Calculated properties

Calculations on Ga₂Al₃P₅ (R3m) (uniaxial strain ε = +2.4% along [112̄0]) with DFT (r2SCAN) yield a hole eff. mass (directional harmonic avg.) of 0.306 m0, a strain energy per atom of 4.905 meV/atom and a uniaxial stress (tension positive) of 3.222 GPa.

Calculations on SrTiN₂O₈ (C2/c) with DFT (PBEsol) yield a hole eff. mass (directional harmonic avg.) of 1.520 m0.

With DFT (LDA), we obtain for C14H8Se2 (Pbca) (at 4 GPa) a hole eff. mass (directional harmonic avg.) of 1.021 m0.

With DFT (r2SCAN), we obtain for Ca3MgMo4O16 (C2) (remark: doubtful) a hole eff. mass (directional harmonic avg.) of 3.664 m0.

With hybrid DFT (HSE06), we obtain for NaCaAs (F4̄3m) (at the lattice parameters of NaCaP) (remark: doubtful) a hole eff. mass (directional harmonic avg.) of 2.412 m0.

Calculations on Ag₂MoTe₄ (I4̄2m) with rev-vdW-DF2 (remark: doubtful: the gap is so narrow that the bands may be inverted) yield a hole eff. mass (directional harmonic avg.) of 0.504 m0.

With r2SCAN+rVV10, we obtain for ScSb₃Se₄Te₂ (Cm) (uniaxial strain ε = -3% along [010]) a hole eff. mass (directional harmonic avg.) of 0.588 m0.

With r2SCAN+rVV10+SOC, we obtain for Ag₃NbSe₂Te₂ (Fmm2) (remark: doubtful) a hole eff. mass (directional harmonic avg.) of 0.512 m0.

Calculations on C₃₂H₂₂O₂ (P2₁/c) with r2SCAN+D3(BJ) yield a hole eff. mass (directional harmonic avg.) of 0.809 m0.

Calculations on Ca₄As₂HBr (R3̄m) with SCAN yield a hole eff. mass (directional harmonic avg.) of 0.768 m0.

Calculations on C₉H₇P₃ (P1̄) ((001) biaxial strain, ε∥ = +2%, ε⊥ = 0) with rVV10 yield a hole eff. mass (directional harmonic avg.) of 2.095 m0, a strain energy per atom of 0.663 meV/atom and an average of the two in-plane principal stresses (tension taken as positive) of 0.392 GPa.

With BLYP+D3, we obtain for delafossite AgInO2 (R-3m) (+2.4% shear strain between [11-20] and [0001]) (remark: doubtful) a hole eff. mass (directional harmonic avg.) of 1.260 m0.

With SCAN+rVV10, we obtain for Rb₈SeSTe₂ (P2/m) (remark: doubtful) a hole eff. mass (directional harmonic avg.) of 2.692 m0.

With DFT (PBEsol), we obtain for CdSnZn₂Te₄ (Aem2) (remark: doubtful: the gap is so narrow that the bands may be inverted) a hole eff. mass (directional harmonic avg.) of 0.450 m0.

With rev-vdW-DF2, we obtain for ScAl₂BN₄ (R3m) a hole eff. mass (directional harmonic avg.) of 0.743 m0.

Calculations on Pb₂MgSn₃S₆ (C2/m) with DFT (r2SCAN) yield a hole eff. mass (directional harmonic avg.) of 0.169 m0.

Calculations on wurtz-kesterite Ag₂ZnSiS₄ (at 6 GPa) with DFT (PBEsol) yield a hole eff. mass (directional harmonic avg.) of 0.701 m0.

With rev-vdW-DF2, we obtain for 2H-WSe₂ (+1.12% shear deformation between [112̄0] and [11̄00]) a hole eff. mass (directional harmonic avg.) of 0.897 m0, a strain energy per atom of 0.618 meV/atom and a shearing stress of 0.859 GPa. As measured, WSe2 (monolayer, P63/mmc) has a hole mass of 0.45 m_e (monolayer, temperature dependence of Shubnikov-de Haas oscillation amplitude).

With vdW-DF3-opt2, we obtain for 2H-MoTe₂ (biaxially strained by +0.75% in the (112̄0) plane) a hole eff. mass (directional harmonic avg.) of 1.365 m0.

Calculations on InAl₃P₃Sb (Pmm2) with rSCAN (remark: doubtful) yield a hole eff. mass (directional harmonic avg.) of 0.286 m0.

Calculations on In3Sc2N5 (C2/m) with AK13 yield a hole eff. mass (directional harmonic avg.) of 0.524 m0.

With DFT (r2SCAN), we obtain for LiNbO3-type LiTaO₃ (+1.12% shear deformation between [0001] and [112̄0]) (remark: doubtful) a hole eff. mass (directional harmonic avg.) of 2.330 m0.

With DFT (PBEsol), we obtain for RbNbCl₆ (C2/m) (remark: doubtful: it relaxed to a cell whose proportions differ from the given one's by over 8%) a hole eff. mass (directional harmonic avg.) of 1.643 m0, a shear modulus (VRH average) of 4.75 GPa, an isotropic Young's modulus in the Voigt–Reuss–Hill (VRH) scheme of 12.53 GPa, a Poisson's ratio (Voigt–Reuss–Hill average) of 0.319 and a longitudinal acoustic velocity (polycrystalline average) of 2.484 km s⁻¹.

With optB88-vdW, we obtain for B₇P₄Sb₃ (R3m) a hole eff. mass (directional harmonic avg.) of 0.322 m0.